First-principles data

lanthanum telluride (La3Te4) (space group I-43d) was studied in LAK, where its cell length a equals 9.898 Å. As measured, it has a = 9.621 Å (Th3P4 type).
Within G0W0@r2SCAN, plus r2SCAN's shift by spin-orbit coupling, TlSe-type thallium indium diselenide (on the r2SCAN+rVV10 structure) is found to have a calculated minimum direct band gap of 1.33 eV. Experiment gives TlInSe2 (I4/mcm) a smallest direct gap of 1.36 eV (TlSe type, single crystal, forbidden direct transition, extrapolated to zero pressure, optical absorption).
Within r2SCAN0, aragonite-type lead carbonate is found to have a calculated energy band gap of 5.69 eV. Measurements on it find a band gap of 4.4 eV.
cubic perovskite strontium titanate was studied in r2SCAN0, where its elastic stiffness constant C33 equals 381 GPa, its elastic stiffness constant C44 equals 135 GPa and its elastic stiffness constant C66 equals 135 GPa. When it is measured, the C44 is 120.8 GPa (cubic perovskite, single crystal, 295 K, resonant ultrasound spectroscopy).
Within MS2, farringtonite Mg3(PO4)2 (space group P21/c) is found to have an E_f of -2.71 eV per atom. When Mg3(PO4)2 (P21/c) is measured, the formation enthalpy is -3780.7 kJ/mol (298 K).
Within HSE06, fluorite-type barium fluoride (remark: without LO-TO splitting) is found to have a highest phonon wavenumber at q = 0 (without LO–TO splitting) of 237 1/cm. Measurements on BaF2 (Fm-3m) find a highest zone-centre phonon of 240.9 cm⁻¹ (fluorite, single crystal, 300 K, Raman spectroscopy).
Within PBE0, lanthanum nickel boride (LaNi12B6) (space group Cmc2_1) is found to have a total magnetic moment per atom of 0.00 μ_B/atom.
sanbornite (barium disilicate) was studied in r2SCANh, where its mean atomic volume equals 15.1 A^3/atom. Experiment gives BaSi2O5 (Pnma) a volume of 15.05 Å³/atom (diffraction).
RbBa2P5O15 (space group Pc) was studied in HSE06+D3, where its calculated energy band gap equals 7.28 eV.
Within optB86b-vdW, NaBaP3O9 (space group P2_12_12_1) is found to have a mean atomic volume of 13.9 A^3/atom. In experiments on it, the volume is 14.02 Å³/atom (diffraction).
Within optB86b-vdW, KAg2PS4 (space group I-42m) is found to have a cell length a of 6.632 Å and a c-axis lattice parameter of 8.089 Å. As measured, it has a = 6.598, c = 8.155 Å (single crystal, 293 K, single-crystal X-ray diffraction).
Within BEEF-vdW, cubic Laves phase GdAl2 is found to have an elastic stiffness constant C33 of 166 GPa, an elastic stiffness constant C44 of 59.2 GPa and an elastic stiffness constant C66 of 59.2 GPa. In the lab, it shows a C44 of 64.61 GPa (4 K, measured elastic constants).
HgCl (mercurous chloride) (space group I4/mmm) was studied in r2SCAN, where its cell length a equals 4.518 Å and its c-axis lattice parameter equals 11.065 Å. In the lab, it shows a = 4.46, c = 10.91 Å (HgCl type).
cesium silver indium chloride double perovskite was studied in HSE06, where its E_f equals -1.53 eV per atom.
Within HSEsol, hedenbergite (CaFeSi2O6) is found to have a B0 of 119 GPa. As measured, it has a bulk modulus of 117 GPa (monoclinic clinopyroxene, single crystal, 300 K, single-crystal XRD in diamond anvil cell).
intermetallic MnPd (space group Pm-3m) was studied in PBE, where its mean atomic volume equals 14.6 A^3/atom. Experimentally, MnPd (Pm-3m) has a volume of 15.63 Å³/atom (diffraction).
cotunnite-type lead bromide (space group Pnma) was studied in MS2, where its cell length a equals 8.066 Å, its b equals 4.713 Å and its c-axis lattice parameter equals 9.774 Å. As measured, it has a = 8.068, b = 4.767, c = 9.466 Å (on the paper's own axes).
Within revPBE, Ti2InC (space group P63/mmc) is found to have an elastic stiffness constant C33 of 231 GPa, an elastic stiffness constant C44 of 81.1 GPa and an elastic stiffness constant C66 of 105 GPa.
Within optB88-vdW, intermetallic CoGa3 (space group P4_2/mnm) is found to have a m_spin(Co) of 0.00 Bohr magnetons.
Within revPBE, ErSi (erbium monosilicide) (space group Cmcm) is found to have an E_f of -0.80 eV per atom.
Within BLYP, B2 NiAl (space group Pm-3m) is found to have a mean atomic volume of 12.5 A^3/atom. Measurements on it find a volume of 11.96 Å³/atom (diffraction).
orthorhombic yttrium orthoferrite (space group Pnma) was studied in RPBE (remark: the highest polar mode's), where its Γ-point TO mode frequency equals 499 1/cm.
Within BEEF-vdW, alpha-rhodium(III) oxide is found to have a mean atomic volume of 11.1 A^3/atom.
Within BLYP, PdSe (palladium(II) selenide) (space group P4_2/mbc) is found to have an E_f of -0.31 eV per atom.